{"compound": "Mo5Pt3Ni2", "space_group": "Cm", "system": "at p = 10 GPa", "method": "DFT-PBEsol", "mean atomic volume [Å³/atom]": 13.7}
{"compound": "Mn3Fe7Ni2Pd2", "space_group": "P4mm", "method": "SevenNet-0 (machine-learned potential)", "mean atomic volume [Å³/atom]": 11.6}
{"compound": "Cu2ZnSnS2Se2", "space_group": "P1", "system": "ordered, space group P1, 67% unlike pairs", "method": "DFT-PBEsol", "mean atomic volume [Å³/atom]": 21.0}
{"compound": "KTaO3", "space_group": "Cmmm", "method": "DFT-PBEsol", "mean atomic volume [Å³/atom]": 13.3, "observed": "KTaO3 (Pm-3m): volume = 12.69 Å³/atom (298 K, diffraction)"}
{"compound": "RuIrO4", "space_group": "Pmn21", "system": "+2.4% (001) biaxial strain", "method": "MS1", "mean atomic volume [Å³/atom]": 10.8}
{"compound": "TaPt2Ni", "space_group": "I-4m2", "method": "EAM (force field)", "mean atomic volume [Å³/atom]": 14.5}
{"compound": "HfSe2", "space_group": "P42/nmc", "method": "r2SCAN+rVV10", "mean atomic volume [Å³/atom]": 23.4}
{"compound": "Pb2Sn3HgTe6", "space_group": "C2/m", "method": "DFT-PBEsol", "mean atomic volume [Å³/atom]": 31.2}
{"compound": "γ′-Ni3Al", "method": "DFT-PBEsol", "mean atomic volume [Å³/atom]": 10.9}
{"compound": "BeMg2SeTe2", "space_group": "Imm2", "method": "PET-OMat-S (machine-learned potential)", "mean atomic volume [Å³/atom]": 27.8}
{"compound": "NaLi2AcBi2", "space_group": "P-3m1", "method": "B1WC", "mean atomic volume [Å³/atom]": 26.5}
{"compound": "Co3PtNi4", "space_group": "Cm", "method": "EAM (force field)", "mean atomic volume [Å³/atom]": 11.3}
{"compound": "Zn2SiO4-V", "system": "-1.2% (100) biaxial strain", "method": "DFT-r2SCAN", "mean atomic volume [Å³/atom]": 9.8, "observed": "unstrained Zn2SiO4 (Imma): volume = 9.90 Å³/atom (diffraction)"}
{"compound": "Pt2CuZn", "space_group": "Fm-3m", "method": "DFT-PBEsol", "mean atomic volume [Å³/atom]": 13.5}
{"compound": "Pt3Ni4", "space_group": "Immm", "system": "ferromagnetic order", "method": "DFT-PBEsol", "mean atomic volume [Å³/atom]": 12.5}
{"compound": "CsBe4As3", "space_group": "P4/mmm", "method": "BEEF-vdW", "mean atomic volume [Å³/atom]": 19.2}
{"compound": "Au2N4TeSe", "space_group": "P-1", "system": "P-1 order with 100% unlike pairs", "method": "PET-OMat-S+D3(BJ) (machine-learned potential)", "remark": "doubtful: it relaxed to a cell whose proportions differ from the given one's by over 8%", "mean atomic volume [Å³/atom]": 25.4}
{"compound": "MgTe", "space_group": "R3m", "method": "DFT-HSE06", "mean atomic volume [Å³/atom]": 33.8, "observed": "MgTe (P63mc): volume = 32.42 Å³/atom (diffraction)"}
{"compound": "Pt3O4", "space_group": "Pm-3n", "system": "uniaxial strain ε = -0.5% along [001]", "method": "SG4", "mean atomic volume [Å³/atom]": 12.4}
{"compound": "FeMnNi3", "space_group": "Cmcm", "system": "at p = 10 GPa", "method": "DFT-r2SCAN", "mean atomic volume [Å³/atom]": 11.0}
{"compound": "cinnabar (HgS)", "method": "r2SCAN+D3(BJ)", "mean atomic volume [Å³/atom]": 24.1, "observed": "volume = 23.55 Å³/atom (diffraction)"}
{"compound": "ZnAl4As4S", "space_group": "R3m", "method": "SevenNet-0 (machine-learned potential)", "mean atomic volume [Å³/atom]": 22.9}
{"compound": "Ta8NbV5", "space_group": "Pm", "method": "DFT-r2SCAN", "mean atomic volume [Å³/atom]": 16.4}
{"compound": "Hf3ZrPd4Ge4", "space_group": "Pm", "system": "-0.5% (001) biaxial strain", "method": "DFT-HSE06", "mean atomic volume [Å³/atom]": 16.7}